Experimentally, Sb5O7I (P21/c) has an optical gap of 3.3 eV (2MC, single crystal, 298 K, optical absorption edge). Calculations on Sb5O7I (P21/c) with r2SCAN, corrected for spin-orbit coupling yield a computed band gap of 2.85 eV.
With r2SCAN0, we obtain for buetschliite (K2Ca(CO3)2) a computed band gap of 7.44 eV.
Calculations on Cs2In2(Te4O10)(TeO3)2 (P-1, triclinic) (using the r²SCAN-relaxed structure) with LC-ωPBE yield a computed band gap of 9.55 eV.
Experimentally, Li2O (Fm-3m) has an optical gap of 6.6 eV (optical absorption). Calculations on α-dilithium oxide with B3LYP yield a computed band gap of 7.22 eV.
Measurements on Zn2P2S6 (C2/m) find an optical gap of 3.4 eV. Calculations on zinc hexathiohypodiphosphate (Zn2P2S6) (C2/m, monoclinic) (r2SCAN+rVV10 optimized structure) with evGW0 yield a computed band gap of 3.67 eV.
When Pb4Ga4GeS12 (P-421c) is measured, the band gap is 2.35 eV (optical spectrum). With B3LYP, we obtain for Pb4Ga4GeS12 (P-421c) (on the r2SCAN structure) a computed band gap of 3.53 eV.
In experiments on Sb2Te3 (R-3m), the band gap is 0.3 eV (rhombohedral). With r2SCAN, we obtain for α-diantimony tritelluride a computed band gap of 0.58 eV.
Experiment gives P4O10 (amorphous) an optical gap of 8.6 eV (UV absorption edge). With HSE06+D3, we obtain for H-form phosphoric anhydride a computed band gap of 7.83 eV.
In experiments on Ca12Al14O33 (C12A7, I-43d), the band gap is 7.0 eV. Calculations on dodecacalcium hepta-aluminate (Ca12Al14O33) (I-4, tetragonal) (using the r²SCAN-relaxed structure) with PBE0 yield a computed band gap of 3.91 eV.
Calculations on Pb7O4(BO3)Br3 (C2/c) with HSE06, corrected for spin-orbit coupling yield a computed band gap of 2.78 eV.
Experimentally, AgBiP2S6 (P-1) has a band gap of 1.7 eV (powder, 295 K, diffuse reflectance). Calculations on AgBiP2S6 (P-1, triclinic) (r2SCAN+rVV10 optimized structure) with G0W0@PBE yield a computed band gap of 1.95 eV.
Calculations on Rb2In2(Te4O10)(TeO3)2 (P-1) with r2SCAN0 yield a computed band gap of 5.44 eV.
Calculations on argyrodite-type Ag7AsS6 with PBE yield a computed band gap of 0.47 eV.
Calculations on K3B6O10Br (R3m, rhombohedral) (using the r²SCAN-relaxed structure) with QSGW yield a computed band gap of 9.61 eV.
Calculations on BaLa2In2S7 (Pbam) (on the r2SCAN structure) with LC-ωPBE yield a computed band gap of 6.96 eV.
When Ag2CrO4 (Pnma) is measured, the band gap is 1.75 eV (powder). With CAM-B3LYP, we obtain for orthorhombic disilver chromate (using the r²SCAN-relaxed structure) a computed band gap of 5.43 eV.